Simulation summary

## Nb₃Ta₇ (C2/m, no. 12)
DFT-r2SCAN results
volume: 18.1 Å³/atom

## Ga₃Y (Pm3̄m, no. 221), -3% biaxial strain in the (001) plane
PET-MAD-S 1.6 (machine-learned potential) results
lowest optical phonon at the zone centre (negative if imaginary): 20.88 cm⁻¹

## S₃W₂ (P2₁/m, no. 11), +1% biaxial strain in the (001) plane
DFT-r2SCAN results
lattice constant a: 6.189 Å
lattice constant b: 3.246 Å
lattice constant c: 8.636 Å
density: 9.116 g/cm³
mean distance to the nearest neighbour: 2.399 Å
shortest distance from W to its first shell of neighbours: 2.341 Å

## IrSn4 (Ccce)
DFT-HSE06 results
density of states within about 0.2 eV of the Fermi level: 0.305 states/eV per atom

## Mn2IrO4 (Cmmm)
DFT (LDA) results
density of states within about 0.4 eV of the Fermi level: 0.326 states/eV per atom
spin polarisation near the Fermi level: 58.49 %
largest spin moment on one atom: 4.007 μB

## NiZn13 (C2/m)
DFT-HSE06 results
density of states within about 0.4 eV of the Fermi level: 0.199 states/eV per atom

## C19H15NO6S4 (P-1)
rVV10 results
longest distance from N to its first shell of neighbours: 1.464 Å

## Se₄TeZr (C2/m, no. 12)
MS2 results
hole mass (harmonic mean over directions): 0.173 m_e

## cubic perovskite KNbO₃, +2% uniaxial strain along [001]
AK13 results
median energy of the optical transitions: 5.128 eV

## MgRh₂Ta (P4/mmm, no. 123)
SevenNet-0 (machine-learned potential) results
remark: doubtful: it relaxed to a cell whose proportions differ from the given one's by over 8%; without LO-TO splitting
highest zone-center phonon frequency: 212 cm-1

## As₄Ga₄HgSe (R3m, no. 160)
r2SCAN-L results
mean electron effective mass: 0.03 m_e

## AlCo₂SnZn₂ (Amm2, no. 38)
MACE-MPA-0 (machine-learned potential) results
lowest optical phonon at the zone centre (negative if imaginary): 48.38 cm⁻¹

## Al₄InP₂Sb₃ (Imm2, no. 44)
DFT-HSE06 results
calculated smallest direct gap: 1.398 eV

## C₂₀H₁₀N₂ (P1̄, no. 2), at 1.5 GPa
rVV10 results
volume: 9.2 Å³/atom
experiment: C20H10N2 (P-1) at ambient pressure: volume 10.24 Å³/atom (100 K, diffraction)

## Co₄Cr₃Fe (I4/mmm, no. 139), -3% biaxial strain in the (001) plane
DFT-PBEsol results
remark: doubtful
net magnetic moment: 0.00 μB/atom

## Nb₇Ta₄ (P1̄, no. 2), -1.5% biaxial strain in the (001) plane
PET-MAD-S 1.6 (machine-learned potential) results
volume: 18.1 Å³/atom

## Au₂BaSe₄V (I222, no. 23), spins alternating (001) planes
DFT-PBEsol results
net magnetic moment: 0.00 μB/atom

## Cs₂H₆MnNa (P3̄m1, no. 164), +3% biaxial strain in the (0001) plane
AM05 results
net magnetic moment: 0.20 μB/atom

## CoPtRhTa (Pmmm, no. 47)
DFT-PBEsol results
volume: 13.8 Å³/atom

## GaHf₃MnSb₂Zr₂ (Amm2, no. 38), spins ferromagnetic
DFT-PBEsol results
formation energy: -0.39 eV/atom

## La₃N₂Pb (I4/mmm, no. 139)
mBEEF results
formation energy: -1.26 eV/atom

## BiP₃Y₄ (Cmmm, no. 65)
MS-PBEl results
density of states within about 0.2 eV of the Fermi level: 0.109 states/eV per atom

## Ga₂N₆Na₃Sc₃ (P6̄, no. 174)
SevenNet-l3i5 (machine-learned potential) results
lowest optical phonon at the zone centre (negative if imaginary): 93.97 cm⁻¹

## GeS₄Se₆Sn₄ (P3m1, no. 156), +3.6% uniaxial strain along [0001], other dimensions held
HSE06+D3 results
mean distance to the nearest neighbour: 2.603 Å
shortest distance from Se to its first shell of neighbours: 2.572 Å
longest distance from Se to its first shell of neighbours: 2.672 Å